## tetragonal Ta2OsIr2NiZn2 [P-4m2, #115]
SCAN+rVV10 results
density of states within about 0.2 eV of the Fermi level: 0.450 states/eV per atom

## trigonal HfZrSe2Te2 [P-3m1, #164], at the lattice parameters of HfTiSe2Te2
DFT (LDA) results
remark: doubtful
density of states within about 0.2 eV of the Fermi level: 0.290 states/eV per atom

## orthorhombic Bi2Te3 [Fdd2, #43], +2% equibiaxial strain in (100), other strain components zero
DFT (PBEsol) results
computed smallest direct gap: 0.507 eV
experiment: unstrained Bi2Te3 (R-3m): smallest direct gap = 0.18 eV

## cubic IrNi7 [Fm-3m, #225], uniaxially strained by +3% along [001], zero transverse strain
PBEsol+DMFT results
largest lasting moment of a d shell in the paramagnet: 0.502 μB
largest instantaneous moment of a d shell: 1.054 μB
mass enhancement of the quasiparticles: 2.043

## Mg3ZnV2O8 [R-3m]
DFT (PBEsol) results
largest spin moment on one atom: 0.962 μB

## tetragonal ZrAu5Ag2 [I4/mmm, #139]
MACE-MPA-0 (machine-learned potential) results
volume: 18 Å³ per atom

## chalcopyrite AgGaTe2
DFT (PBEsol) results
volume: 30 Å³ per atom
experiment: volume = 29.51 Å³/atom (diffraction)

## monoclinic CsTiSe2 [C2/c, #15]
PBEsol+DMFT results
largest lasting moment of a d shell in the paramagnet: 0.719 μB
largest instantaneous moment of a d shell: 1.578 μB

## SrCa2Te3 [P-3m1]
PET-OMat-S (machine-learned potential) results
formation energy: -1.7 eV per atom

## monoclinic Cd3Sn2Se3TeS [Cm, #8], at the lattice parameters of Cd3Zn2Se3TeS
hybrid DFT (HSE06) results
mean distance to the nearest neighbour: 2.609 Å
mean distance from the Sn site to its 4 nearest neighbours: 2.850 Å

## Ti3Ru2Cu [P-3m1], on the lattice of Ti3Co2Cu
DFT (PBEsol) results
density of states within about 0.2 eV of the Fermi level: 0.576 states/eV per atom

## HfAl3C2N2 [C2/m]
DFT (LDA) results
remark: doubtful: it includes the strain energy of another functional's geometry
formation energy: -0.7 eV per atom